Computed values

According to r²SCAN+SOC, Zr₃TaC₄ (Pm3̄m) has a mean density of states in a window of roughly ±0.4 eV centred on E_F of 0.215 states/eV per atom.

At the DFT-PBEsol level, TiTaC2 (Pmmn) shows a mean density of states in a window of roughly ±0.4 eV centred on E_F of 0.298 states/eV per atom.

According to DFT-PBEsol, Zr₂CSn MAX phase has a mean density of states in a window of roughly ±0.4 eV centred on E_F of 0.382 states/eV per atom.

At the vdW-DF-cx level, Fe₇Co₄Ni₃ (P4/mmm) shows a mean density of states in a window of roughly ±0.4 eV centred on E_F of 1.075 states/eV per atom, a spin polarisation near the Fermi level of -68.71 % and a largest local spin magnetic moment μ_spin of 2.685 μB.

According to LDA (VWN), Pb₃C₂Ge (P3m1) has a mean density of states in a window of roughly ±0.4 eV centred on E_F of 0.243 states/eV per atom.

According to DFT-r2SCAN, Ba2SrPt3Sb3 (R32) has a mean density of states in a window of roughly ±0.4 eV centred on E_F of 0.510 states/eV per atom, a highest phonon frequency at q = 0 for the cell used in the calculation of 189.5 cm-1 and a mixing energy relative to BaPtSb and SrPtSb in the P6̄m2 structure of 11.43 meV/atom.

At the DFT-PBE level, the Cu_Ga⁰ defect in θ-CuGa₂ (24-atom cell) shows a mean density of states in a window of roughly ±0.4 eV centred on E_F of 0.282 states/eV per atom.

According to rev-vdW-DF2, the Ta_Ti⁰ defect in TiTaAlC (P6₃mc) (32-atom cell) has a mean density of states in a window of roughly ±0.4 eV centred on E_F of 0.340 states/eV per atom.

According to DFT-r2SCAN, Sb substituting for Sn in VSnS4 (P2/m) (1 in 4) (remark: not the ground state) has a mean density of states in a window of roughly ±0.4 eV centred on E_F of 0.412 states/eV per atom, a total spin magnetic moment of the cell of 0.009 μB and a largest local spin magnetic moment μ_spin of 1.175 μB.

At the DFT-r2SCAN level, GeSb₂Se₄ (R3̄m) (under +1.5% of biaxial strain in the (0001) plane (on the ordered crystal's own axes)) shows a mean density of states in a window of roughly ±0.4 eV centred on E_F of 0.394 states/eV per atom.

At the DFT (LDA) level, ordered NbS₁.₅Se₀.₅ (P3m1) (remark: doubtful) shows a mean density of states in a window of roughly ±0.4 eV centred on E_F of 0.691 states/eV per atom.

According to AM05, a neutral Ta vacancy in TaTiCN (P4/mmm) (32-atom cell) has a mean density of states in a window of roughly ±0.4 eV centred on E_F of 0.341 states/eV per atom.

At the DFT (LDA) level, FeB-type TiSi (Pnma) shows a mean density of states in a window of roughly ±0.4 eV centred on E_F of 0.391 states/eV per atom.

According to r²SCAN+SOC, the Bi_Pd⁰ defect in β-Bi₂Pd (under -1.2% of biaxial strain in the (001) plane, 27-atom cell) has a mean density of states in a window of roughly ±0.4 eV centred on E_F of 0.447 states/eV per atom.

According to DFT-PBEsol, Mg6As3Bi (R-3m) has a mean density of states in a window of roughly ±0.4 eV centred on E_F of 0.171 states/eV per atom.

According to DFT-PBE, Co (Fm-3m) has a mean density of states in a window of roughly ±0.4 eV centred on E_F of 1.089 states/eV per atom, a spin polarisation near the Fermi level of -73.10 % and a largest local spin magnetic moment μ_spin of 1.733 μB. Experiment gives Co (cubic close-packed (fcc), nanocrystalline, Fm-3m) an ordered moment of 1.8 μB (film, 21.6 nm, for Co, 300 K, SQUID magnetometry).

At the DFT-r2SCAN level, Si₆C₅Sn (Pmm2) shows a mean density of states in a window of roughly ±0.4 eV centred on E_F of 0.099 states/eV per atom.

At the DFT-PBEsol level, Ti₂ZrCN₂ (I4mm) shows a mean density of states in a window of roughly ±0.4 eV centred on E_F of 0.315 states/eV per atom.

At the SCAN level, Hf2Zr2CN3 (R3m) shows a mean density of states in a window of roughly ±0.4 eV centred on E_F of 0.277 states/eV per atom.

At the DFT-PBEsol level, cubic ScN shows a mean density of states in a window of roughly ±0.4 eV centred on E_F of 0.037 states/eV per atom.

According to DFT-PBEsol, the Au_Pt defect in niggliite (PtSn) (1 in 16) has a mean density of states in a window of roughly ±0.4 eV centred on E_F of 0.367 states/eV per atom.

According to DFT-r2SCAN, PtPdGeSi (Pmc21) has a mean density of states in a window of roughly ±0.4 eV centred on E_F of 0.259 states/eV per atom.

At the DFT-r2SCAN level, VNbC₂ (C2/m) shows a mean density of states in a window of roughly ±0.4 eV centred on E_F of 0.442 states/eV per atom.

At the DFT (LDA) level, BaFe₂Al₉ (P6/mmm) shows a mean density of states in a window of roughly ±0.4 eV centred on E_F of 0.588 states/eV per atom.

At the DFT-r2SCAN level, the Va_C⁰ defect (next to 3 Hf and 3 Nb) in Hf₂Ta₂NbC₅ (Cm) (30-atom cell) shows a mean density of states in a window of roughly ±0.4 eV centred on E_F of 0.230 states/eV per atom.

According to rVV10, the Co_Os defect in ThOs₂Si₂ (I4/mmm) (1 in 10) has a mean density of states in a window of roughly ±0.4 eV centred on E_F of 0.474 states/eV per atom.

According to DFT-PBE, a neutral Zr vacancy (site 2 of 3) in Zr6AlSiC4 (P-6m2) (36-atom cell) has a mean density of states in a window of roughly ±0.4 eV centred on E_F of 0.305 states/eV per atom.

At the DFT-r2SCAN level, Sr₂RuNbO₆ (I4/m) shows a mean density of states in a window of roughly ±0.4 eV centred on E_F of 0.251 states/eV per atom, a spin polarisation near the Fermi level of -89.68 % and a largest local spin magnetic moment μ_spin of 0.625 μB.

According to DFT-PBE, In substituting for Li in Pd3Li (Pm-3m) (1 in 8) has a mean density of states in a window of roughly ±0.4 eV centred on E_F of 0.845 states/eV per atom.

According to DFT-PBEsol, the Va_Au⁰ defect in B2 ZnAu (32-atom cell) has a mean density of states in a window of roughly ±0.4 eV centred on E_F of 0.245 states/eV per atom.

According to DFT-PBE, the Va_Zr⁰ defect (14-fold site) in Zr₆PtGa₂ (P6̄2m) (27-atom cell) has a mean density of states in a window of roughly ±0.4 eV centred on E_F of 1.066 states/eV per atom.

At the optB88-vdW level, the Au_Cu defect (next to 2 Al, 6 Cu and 4 Ni) in NiCu₂Al (P2/m) (under +3.6% of biaxial strain in the (010) plane (on the ordered crystal's own axes), 6.25% Au) shows a mean density of states in a window of roughly ±0.4 eV centred on E_F of 0.442 states/eV per atom.